When tetragonal AsGa2N in P-4m2, No. 115 is calculated with PBEsol, the cell volume per atom is 16.4 Å³/atom.
We ran PBE on CoSbO4 in I-4m2 and found that its cell volume per atom is 12.0 Å³/atom.
When monoclinic zirconium(IV) oxide in P21/c, No. 14 is calculated with r2SCAN, the cell volume per atom is 11.8 Å³/atom. Experiment gives it a volume of 11.74 Å³/atom (diffraction).
We ran revPBE+D3(BJ) on chalcopyrite magnesium germanium diarsenide and found that its cell volume per atom is 24.2 Å³/atom.
We ran PBE+D3(BJ) on zinc-blende AlP in F-43m and found that its cell volume per atom is 20.3 Å³/atom.
When orthorhombic ordered Co2Hf0.5Zr0.5Si2 in Cmmm, No. 65 is calculated with LDA, the cell volume per atom is 12.8 Å³/atom.
When orthorhombic CdGeO4Zn in Pmma, No. 51 is calculated with r2SCAN, the cell volume per atom is 11.7 Å³/atom.
When cubic intermetallic Mo12CoPtAl2 in Fm-3, No. 202 is calculated with MACE-MPA-0 (machine-learned potential), the cell volume per atom is 15.3 Å³/atom.
When hexagonal intermetallic Tl3Pb in P63/mmc, No. 194 is calculated with LDA, the cell volume per atom is 27.5 Å³/atom.
We ran MACE-MPA-0 (machine-learned potential) on rutile nickelous fluoride and found that its cell volume per atom is 11.3 Å³/atom. Experimentally, NiF2 (P42/mnm) has a volume of 11.11 Å³/atom (diffraction).
When monoclinic ordered Mg0.25Cd0.25Zn0.375Hg0.125Te in Cm, No. 8 is calculated with PBEsol, the cell volume per atom is 32.1 Å³/atom.
We ran PBEsol on L11 CuNi and found that its cell volume per atom is 10.8 Å³/atom.
We ran PBE on tetragonal CSiTa2 in P4/mmm, No. 123 and found that its cell volume per atom is 14.2 Å³/atom.
We ran PBEsol on orthorhombic ScVB2 (scandium vanadium boride) in Pmn21, No. 31 and found that its cell volume per atom is 10.7 Å³/atom.
When graphite (carbon) in P63/mmc, No. 194 is calculated with optB88-vdW, the cell volume per atom is 8.9 Å³/atom. When it is measured, the volume is 8.82 Å³/atom (diffraction).
We ran MACE-MPA-0+D3(BJ) (machine-learned potential) on orthorhombic ordered Na0.5Li0.5CuHf2Se5 in Amm2, No. 38 and found that its cell volume per atom is 21.6 Å³/atom.
When triclinic ordered Sn0.25Si0.25Ge0.5O2 in P-1, No. 2 is calculated with PBE, the cell volume per atom is 10.0 Å³/atom.
We ran MACE-MPA-0 (machine-learned potential) on monoclinic CoFe2MnNi2Pt2 in C2/m, No. 12 and found that its cell volume per atom is 13.0 Å³/atom.
When rhombohedral LuInAl2O6 (lutetium indium aluminum oxide) in R3, No. 146 is calculated with AM05, the cell volume per atom is 10.2 Å³/atom.
We ran MACE-MPA-0 (machine-learned potential) on tetragonal ordered Al0.5Ga0.5Sb in P-4m2, No. 115 and found that its cell volume per atom is 29.8 Å³/atom.
When monoclinic Ge2Si2TaTi in C2, No. 5 is calculated with PET-OMAD-S (machine-learned potential), the cell volume per atom is 14.9 Å³/atom.
We ran LDA on Mg4AsBr4Cl in P-6 and found that its cell volume per atom is 26.3 Å³/atom.
We ran MACE-MPA-0 (machine-learned potential) on monoclinic Cd3GaGeInO8 in Cm, No. 8 and found that its cell volume per atom is 13.4 Å³/atom.
We ran EAM (force field) on tetragonal intermetallic TiMoFe2 in P4/mmm, No. 123 and found that its cell volume per atom is 13.8 Å³/atom.
When TeO2 in P212121 is calculated with PBEsol, the cell volume per atom is 14.9 Å³/atom. In the lab, it shows a volume of 15.23 Å³/atom (diffraction).
We ran PBEsol on monoclinic ordered Mg0.5Zn0.5O in Cm, No. 8 and found that its cell volume per atom is 11.8 Å³/atom.
When monoclinic N4PbSi2 in Cc, No. 9 is calculated with GFN1-xTB (tight binding), the cell volume per atom is 12.4 Å³/atom.
We ran PBEsol on cubic calcium fluoride hydride (CaHF) in F-43m, No. 216 and found that its cell volume per atom is 13.1 Å³/atom.
We ran PET-OMat-S (machine-learned potential) on hexagonal RuNiSi (ruthenium nickel silicide) in P-62m, No. 189 and found that its cell volume per atom is 12.5 Å³/atom.
When orthorhombic InGaAlSb3 (indium gallium aluminum antimonide) in Imm2, No. 44 is calculated with PET-OMat-S (machine-learned potential), the cell volume per atom is 32.2 Å³/atom.
We ran r2SCAN on orthorhombic dizinc stannate (Zn2SnO4) in Pbam, No. 55 and found that its cell volume per atom is 11.6 Å³/atom.
When monoclinic ordered TaWSe3.5Te0.5 in Cm, No. 8 is calculated with PBE+D3(BJ), the cell volume per atom is 21.1 Å³/atom.